DFT results

A nanosheet of BiSbSe3 [R3m, #160] (1-layer slab) was studied in HSE06@PBE (remark: doubtful), where its electron affinity equals 4.69 eV.
The point defect Cd_Na in sodium yttrium sulfide [R-3m, #166] (1/7 substitution) was studied in r2SCAN, where its a-axis lattice constant equals 3.954 Å, its lattice parameter c equals 19.84 Å, its average nearest-neighbor distance at the 6-coordinate dopant site equals 2.838 Å and its lattice volume change on a per-atom basis equals -0.787 %.
A (100) thin film of MnFeB2 (roughly 7 angstroms thick, using the ordered phase's crystallographic axes, outermost iron atoms replaced by ruthenium) was studied in r2SCAN, where its electron work function equals 4.76 eV.
InGa3B2P6 [C2, #5] was studied in r2SCAN (remark: doubtful), where its average high-frequency dielectric constant equals 10.17 and its zero-frequency electronic refractive index (directional average) equals 3.188.
Within PBEsol, the point defect V_Se⁰ (next to 1 Cd and 3 Zn) in Cd2ZnSe2Te [Cm, #8] (relative to the pure elements, supercell of 36 atoms) is found to have a defect formation enthalpy ΔHf of 2.77 eV.
Within PBE, tetragonal spinel zinc orthotitanate is found to have an a-axis lattice constant of 6.080 Å and a lattice parameter c of 8.490 Å. Experimentally, Zn2TiO4 (P4122) has a = 5.993, c = 8.427 Å (diffraction).
A neutral Ge vacancy (site 5 of 5) in Ge5Si9 [R3m] (42-atom cell, Si-rich) was studied in PBE (remark: doubtful: it includes the strain energy of another functional's geometry), where its defect formation enthalpy ΔHf equals 1.89 eV.
Within LDA, a neutral Ti-on-Zr antisite in ZrTiN2O [Cc] (30-atom cell, from the pure elements) (remark: doubtful: it includes the strain energy of another functional's geometry) is found to have a defect formation enthalpy ΔHf of 1.36 eV.
As substituting for Si (next to 4 Co) in Co2NiSi6 [P-3m1] (1 in 24) was studied in r2SCAN+SOC, where its electronic density of states near the Fermi level (within about 0.4 eV) equals 0.213 states/eV per atom.
TaNbC2(10-10) surface [R-3m, #166] (slab thickness = 4.5 Å) was studied in PBEsol, where its mean NN distance equals 2.048 Å, its z_max − z_min of the slab's atomic positions equals 3.407 Å and its shortest nearest-neighbor distance equals 2.005 Å.
The (001) surface of rock-salt YSb [Fm-3m] (9.2 Å film) was studied in r2SCAN+rVV10 (remark: doubtful: it includes the strain energy of another functional's geometry), where its surface energy equals 0.72 J/m2.
Hg2In(100) surface [I4/mmm, #139] (slab thickness = 5.5 Å) was studied in PBE+D3, where its surface energy equals 0.57 J/m2.
Within PBE0@PBE, CdZnS2(11-20) surface [R3m, #160] (slab thickness = 6.0 Å) is found to have an electron affinity of 3.36 eV.
Within PW91, the point defect Nb_Al⁰ in Nb3AlC2 [P63/mmc, #194] (relative to the pure elements, supercell of 48 atoms) (remark: doubtful: it includes the strain energy of another functional's geometry) is found to have a defect formation enthalpy ΔHf of 1.74 eV.
Within r2SCAN+rVV10, Sn4Ge2PbSi [Pm, #6] is found to have a calculated band-gap energy of 0.00 eV.
A sheet of TaSnS4 [P2/m] (1 layer) was studied in r2SCAN+D3(BJ)-ATM, where its cleavage energy equals 0.27 J/m2.
Co2Cu(001) surface [C2/m, #12] (slab thickness = 11.3 Å) was studied in PBE, where its surface energy equals 1.81 J/m2.
Within HSE06@PBE, the (10-10) surface of AlIn2Ga3As6 [P31m] (6.1 Å film) is found to have a calculated Eg^dir of 1.864 eV.
Within PBE, HfSi2N4 [Pm, #6] (remark: doubtful: it includes the strain energy of another functional's geometry) is found to have a formation energy per atom of -1.21 eV per atom.
Within r2SCAN, zinc-blende boron nitride is found to have a calculated band-gap energy of 4.98 eV. In the lab, it shows a band gap of 6.4 eV (zincblende, 300 K).
Within r2SCAN, tetragonal germanium dioxide(100) surface (slab thickness = 4.4 Å) is found to have a VBM depth below vacuum of 9.02 eV.
Al2AsSb(11-20) surface [P3m1, #156] (slab thickness = 4.2 Å) was studied in PET-OMat-S (machine-learned potential), where its surface energy equals 0.45 J/m2.
Within PBEsol, Ti2CO [R-3m, #166] is found to have an elastic stiffness c13 of 149.2 GPa, an elastic stiffness c33 of 413.0 GPa, an elastic stiffness c44 of 154.5 GPa, a Poisson's ratio νH in the Hill approximation of 0.249, a polycrystalline P-wave velocity of 9.160 km/s and a transverse sound velocity vt of the polycrystalline aggregate of 5.296 km/s.
A nanosheet of WMoTe4 [Pmmn, #59] (4 ML) was studied in rVV10, where its cleavage energy equals 0.47 J/m2.